At the r²SCAN level, SbAsSe3 [P21/c] shows a bulk modulus K of 14 GPa.
According to r2SCAN+rVV10, GeSiTe3 [P21/c] has a theoretical density of 5.15 g cm⁻³, an energy relative to competing phases of 59 meV per atom and an atomisation energy per atom of 3.30 eV/atom.
According to HSE, KCaAs [P4/nmm] has a calculated direct band gap of 2.34 eV and a calculated fundamental gap including spin–orbit effects of 2.13 eV.
At the r²SCAN level, the (001) facet of RbYP2O7 [P21/c] shows a surface formation energy of 0.5 J/m^2.
According to r2SCAN+rVV10, the (0001) surface of KYTe2 [R-3m] has a surface formation energy of 0.5 J/m^2.
At the HSE level, half-Heusler ScNiSb [F-43m] (carriers: electrons) shows a smallest vertical energy difference, up to 5 eV, between the electron band and the next band near the conduction band edge in HSE06 of 1.78 eV.
At the HSE level, Cu2BeSnTe4 [I-4] shows a calculated VBM–CBM gap of 0.8 eV.
According to r²SCAN, NaHf3N4 [P63/mmc] has an atomic volume of 12 Å3/atom.
According to r²SCAN, the (100) facet of Nb6PdPt [Pm-3] has a surface formation energy of 2.5 J/m^2.
According to r²SCAN, MgHf4N5 [I4/m] has a bulk modulus K of 259 GPa.
At the r2SCAN0 level, BaPdHf7O16 [P1] shows an atomic volume of 12 Å3/atom.
At the r2SCAN+rVV10 level, ordered ZnTe0.8Se0.2 [P3m1] shows an atomic volume of 27 Å3/atom.
At the r2SCAN+U level, Cr8HfTi7F48 [I4/mmm] shows a net magnetization of 0.0 Bohr magnetons per atom.
At the r2SCAN, without spin-orbit coupling, over all directions level, Zn2SnGeN4 [Pmn21] shows an electron effective mass of 0.14 m_e.
According to r²SCAN, RbNbSBr4 [P4/n] has an electron self-trapping energy of 0.25 eV, a separation between the self-trapped electron level and the bottom of the conduction band of 0.69 eV and an electron self-trapping energy at a metal or metalloid site of 0.25 eV.
According to r²SCAN, the (311) facet of ZrOsBe4 [F-43m] (remark: may be polar) has a surface formation energy of 2.9 J/m^2.
At the r²SCAN level, BaIrAgH6 [F-43m] shows a calculated VBM–CBM gap of 3.5 eV.
At the HSEsol level, Ga7Al8Sb17 [P1] (no spin) shows a calculated direct band gap of 0.67 eV and a theoretical density of 4.96 g cm⁻³.
According to r²SCAN, Sm3SiS6Cl [P21] has a formation energy of -2.0 eV/atom.
Measurements on ZnSe0.8S0.2 (P63mc) find a band gap of 2.84 eV (nanostructure, UV-vis absorption edge). According to HSE, ordered ZnSe0.8S0.2 [R3m] has a calculated direct band gap of 2.51 eV.
According to r2SCAN+rVV10, a neutral missing Cd atom in Cd4BeSe5 [I-4] (Cd-rich growth conditions) has a formation enthalpy of 3.6 eV.
At the r²SCAN level, the (110) surface of Mg2Ir5BeB2 [P4/mbm] shows a CO adsorption energy using the regularized-restored SCAN (r²SCAN) functional of -2.351 eV.
According to r²SCAN, Ba3O2 [I41md] has a formation energy of -2.2 eV/atom.
According to r²SCAN, CaNb4O11 [P6322] has a net magnetization of 0.0 Bohr magnetons per atom.
According to r²SCAN, Mg2ZnS3 [Fdd2] has an energy separation to the next conduction band at the CBM of 0.46 eV, a smallest separation ΔE_min to the next band for near-edge hole states of 0.00 eV, a smallest principal effective mass of holes of 1.28 m_e, a m_h* along the heaviest direction of 1.42 m_e, a splitting between the spin-up and spin-down valence band maxima of 0.00 eV and a separation ΔE between the top valence band and the next lower band at the hole band edge of 0.00 eV.
At the r²SCAN level, the (10-1) facet of Zn8WTe7O32 [C2] shows a surface formation energy of 1.0 J/m^2.
At the the study of doping limits (r2SCAN, against HSE06's band edges) level, Zn2Ge2AsP3 [C2] shows an E_C − E_F at the n-type doping limit of 0.48 eV and a p-type doping limit relative to the valence band maximum of -0.20 eV.
At the r2SCAN+rVV10 level, LiAgTiF6 [P-31c] shows a formation energy of -3.1 eV/atom.
At the r²SCAN level, Yb3Al5O12 (ytterbium aluminum garnet) [Ia-3d] shows a formation energy of -3.4 eV/atom.
At the BEEF-vdW, on RPBE's structures level, the (001) facet of Hf3ZrO [Cm] shows an adsorption energy ΔE_ads of CO calculated with the BEEF-vdW functional of -3.12 eV.
When B2S3 (amorphous) is measured, the density is 1.55 g/cm³ (298 K). When B2S3 (phase not stated) is measured, the cohesive energy is 4.4 eV per atom (heats of formation). According to r²SCAN, B2S3 (boron sulfide) [Cmcm] has a theoretical density of 1.71 g cm⁻³ and an atomisation energy per atom of 4.69 eV/atom.
At the r²SCAN level, orthorhombic lanthanum scandate (face: (0 1 0)) shows a surface energy γ of the (010) face with its energetically favored termination of 1.40 J/m^2.